Computed values

[DFT-r2SCAN] Ti4SnN2O [#187], neutral Ti vacancy defect (VTi) (6-fold site), supercell size: 32 atoms, reference: pure elements: defect formation enthalpy ΔH_f = 1.4 eV
[DFT-HSE06] SrAg2GeS4 [#23], Cu-for-Ag substitution (CuAg), 1-in-8 replacement: substitution energy = -0.2 eV
[r²SCAN+D3(BJ)] ordered In0.875Al0.125Sb [#38], neutral Al self-interstitial (Al_{i}), supercell size: 32 atoms, reference: pure elements (remark: doubtful): defect formation enthalpy ΔH_f = 2.4 eV
[rMS-RPBEl] In5AlAs6 [#2], neutral In vacancy defect (VIn) (site 1 of 3), supercell size: 36 atoms: electronic density of states near the Fermi level (within about 0.4 eV) = 0.383 states/eV per atom
[v2-sregTM] (11-20)-oriented LaFeSi2 surface [#166], slab thickness = 3.9 Å: calculated band gap E_g = 0.0 eV
[r²SCAN+rVV10] SnSSe [C2/c], sheet, 3 layers: calculated band gap E_g = 1.4 eV; vs experiment: SnSSe (alloy, P-3m1): band gap 1.59 eV (nanostructure, diffuse reflectance)
[r²SCAN-L] Au5Ag2In6Sb2 [P1]: electronic density of states near the Fermi level (within about 0.4 eV) = 0.313 states/eV per atom
[DFT-HSE06] (10-11)-oriented Ca4Se3 surface [#166], slab thickness = 10.6 Å (remark: doubtful: the cells may differ in a second way, such as a distortion that only some of them made, so their differences needn't come from the stated change): electronic density of states near the Fermi level (within about 0.2 eV) = 0.180 states/eV per atom
[DFT-PBEsol] AgAl8 [#139]: min. optical phonon freq. at Γ (imag. as negative) = 75.83 cm^-1
[r²SCAN+D3(BJ)-ATM] In2GaSe3 [#12], neutral Ga vacancy defect (VGa), supercell size: 36 atoms: net μ_spin per cell = 1 μB, largest on-site spin moment = 0.460 μB
[r²SCAN+SOC] (100)-oriented Nb5In2 surface [#12], slab thickness = 9.9 Å: vacuum work function = 3.7 eV
[DFT-r2SCAN] CoPtO4 [I41md], Fe substituting for Co, 1 in 4 (remark: doubtful): spin polarization near the Fermi level = -25.17 %, net μ_spin per cell = 8.529 μB, largest on-site spin moment = 3.589 μB
[rev-vdW-DF2] Ta8Se3S [I4mm]: electronic density of states near the Fermi level (within about 0.4 eV) = 0.586 states/eV per atom, ΔE_mix vs. P4/nmm Ta2Se and P4/nmm Ta2S = 2.785 meV per atom
[DFT-r2SCAN] Zr2Ru3NiSi3 [#38]: cell length a = 3.654 Å, b-axis lattice constant = 10.91 Å, c-axis length = 6.686 Å, density = 7.831 g/cm^3, average nearest-neighbor distance = 2.487 Å, average distance d_avg from Si to the 9 nearest atoms = 2.591 Å
[DFT (LDA)] (010)-oriented NpPt surface [#63], slab thickness = 10.3 Å: surface energy per unit area = 1.4 J/m2
[mBEEF] (010)-oriented RbVO3 surface [#57], slab thickness = 17.0 Å: electron affinity (EA) = 3.5 eV